Compound	Space group	System	Theory	Result	expt.
Sn3Pb6Si	R3m	-	rev-vdW-DF2	density of states within about 0.2 eV of the Fermi level 0.238 states/eV per atom	-
FeSi	#221	-	LDA	density of states within about 0.2 eV of the Fermi level 0.370 states/eV per atom; mean Fermi velocity 1.773 10⁵ m/s	-
Ba2LaZrO6	#12	-1.6% axial strain in the [010] direction	optB88-vdW	density of states within about 0.2 eV of the Fermi level 1.073 states/eV per atom	-
ZrPdIn2	#123	-	vdW-DF3-opt1	density of states within about 0.2 eV of the Fermi level 0.416 states/eV per atom; mean Fermi velocity 6.068 10⁵ m/s	-
HfMgAl2	P4/mmm	-	optB88-vdW	density of states within about 0.2 eV of the Fermi level 0.282 states/eV per atom; mean Fermi velocity 7.676 10⁵ m/s	-
A15 Nb3Rh	-	-	WC	density of states within about 0.2 eV of the Fermi level 0.790 states/eV per atom	-
CuAu2In	P4/mmm	-	LDA	density of states within about 0.2 eV of the Fermi level 0.289 states/eV per atom; mean Fermi velocity 11.79 10⁵ m/s	-
LuCoIrGe2	#119	lattice fixed to that of LaCoIrGe2	PBEsol	density of states within about 0.2 eV of the Fermi level 0.485 states/eV per atom	-
PtNi	#166	-	LDA+SOC	density of states within about 0.2 eV of the Fermi level 1.645 states/eV per atom; largest spin moment on one atom 0.686 μB; largest orbital moment on one atom, in size 0.065 μB	Ni0.5Pt0.5 (alloy, Fm-3m): ordered moment 0.28 μB (for Ni, magnetic diffuse neutron scattering)
inverse Heusler Fe2CoGe	-	-	r2SCAN	density of states within about 0.2 eV of the Fermi level 0.673 states/eV per atom; mean Fermi velocity 3.667 10⁵ m/s; spin polarisation near the Fermi level -40.78 %; largest spin moment on one atom 2.856 μB	-
Ca2Pd3As	#166	-	TM	density of states within about 0.2 eV of the Fermi level 0.460 states/eV per atom	-
Ta2Se3	#11	(100)-plane biaxial strain: +2.4%	PBEsol	density of states within about 0.2 eV of the Fermi level 0.443 states/eV per atom; energy relative to the unstrained cell 12.23 meV/atom; mean in-plane stress, positive in tension 3.922 GPa	-
CaZrCu2	#123	-	AM05	density of states within about 0.2 eV of the Fermi level 0.928 states/eV per atom	-
TiWCu	I4mm	on the lattice of TiWAl	vdW-DF2	density of states within about 0.2 eV of the Fermi level 1.371 states/eV per atom; mean Fermi velocity 2.170 10⁵ m/s	-
Y6InBiO2	#225	uniaxial [110] strain of +1%, laterally clamped	PBEsol	density of states within about 0.2 eV of the Fermi level 0.898 states/eV per atom; energy relative to the unstrained cell 0.891 meV/atom; uniaxial stress, positive in tension 1.256 GPa	-
ordered Sr0.5Ca0.5Br	#166	uniaxial [1-100] strain of +3%, laterally clamped	HSE06	density of states within about 0.2 eV of the Fermi level 0.291 states/eV per atom; mean Fermi velocity 4.774 10⁵ m/s; energy relative to the unstrained cell 2.505 meV/atom; uniaxial stress, positive in tension 0.622 GPa	-